Calculated properties

Formula; Space group; Case; Functional; Remark; Result; expt.
GaIn₃Rh₂Co₆Ti₄; No. 166; -; r2SCAN; -; "largest local moment 1.48 Bohr magnetons; volume magnetization μ_0M 0.00 T; abs((N_↑ − N_↓)/(N_↑ + N_↓)) at E_F 0.00 %; FM stabilisation energy against the most favourable competing order -62 meV per magnetic atom"; -
CuBaTeF; No. 129; -; HSE06; -; computed electronic band gap 1.94 eV; band gap 2.3 eV
Mg₂TiCN₄; No. 6; -; r2SCAN+rVV10; -; magnetic moment per atom 0.00 Bohr magnetons per atom; -
AgSr₂F₇; No. 2; -; r2SCAN; -; "ρ_calc 4.80 g/cm3; energy relative to competing phases 10 meV per atom; cohesive energy 4.29 eV/atom"; -
Ta₅N₃; No. 194; -; r2SCAN; -; V/N 12.8 Å³/atom; -
YGe3N5; P213; -; r2SCAN; -; computed lowest direct bandgap 2.43 eV; -
SnCu₇; No. 59; spin-unpolarized; r2SCAN; -; V/N 13.1 Å³/atom; -
Ni₂CuO₃; No. 40; -; HSE06; -; magnetic moment per atom 0.00 Bohr magnetons per atom; -
CrGa₄Fe₃Sr₈P₄O₁₂; No. 111; -; r2SCAN; the magnetic order is undecided; magnetic moment per atom 0.00 Bohr magnetons per atom; -
ScKO₂; No. 166; -; r2SCAN; -; magnetic moment per atom 0.00 Bohr magnetons per atom; -
Bi2RuO6; P-1; -; r2SCAN; -; "largest local moment 1.38 Bohr magnetons; volume magnetization μ_0M 0.00 T; FM stabilisation energy against the most favourable competing order -152 meV per magnetic atom"; -
γ-Fe₂SiO₄; No. 227; -; a test of r2SCAN+U's magnetic order (no splitting calculated); -; HSE06 mean altermagnetic band splitting 0.000 eV; -
Mn₄HTe₂Br₃; No. 17; -; r2SCAN+rVV10; -; "largest local moment 4.31 Bohr magnetons; volume magnetization μ_0M 0.00 T; FM stabilisation energy against the most favourable competing order -202 meV per magnetic atom"; -
Ir₄ScBi₃O₁₄; No. 166; -; r2SCAN; -; "modulus of elasticity in shear 95.7 GPa; elastic modulus (E) 249 GPa"; -
Mn₄Li₄CN₂S; No. 123; -; r2SCAN; -; computed lowest direct bandgap 0.81 eV; -
Au₂ZnGeS₄; No. 82; -; r2SCAN; -; ΔH_f -0.29 eV/atom; -
BiKS; No. 166; -; optB86b-vdW; -; ΔH_f -0.64 eV/atom; -
NiYO₂; No. 12; -; r2SCAN+U; -; "largest local moment 0.94 Bohr magnetons; volume magnetization μ_0M 0.00 T; FM stabilisation energy against the most favourable competing order -4 meV per magnetic atom"; -
FeSnSe2O6; P21/c; -; r2SCAN+U+rVV10; -; V/N 13.1 Å³/atom; -
AlMnLaO₄; No. 1; -; r2SCAN+U; the magnetic order is undecided; "largest local moment 4.21 Bohr magnetons; volume magnetization μ_0M 0.08 T; FM stabilisation energy against the most favourable competing order -72 meV per magnetic atom"; -
In₂TeS₅; No. 2; -; r2SCAN+rVV10; -; ΔH_f -0.41 eV/atom; -
NaSr2CrF8; P21/c; -; r2SCAN+U; -; "ρ_calc 4.03 g/cm3; energy relative to competing phases -6 meV per atom"; -
NiSrF₆; No. 13; spin-unpolarized; r2SCAN; -; V/N 12.2 Å³/atom; NiSrF6 (R-3m): volume 12.02 Å³/atom (diffraction)
Ni2O3; Fddd; -; r2SCAN+U; -; V/N 9.7 Å³/atom; -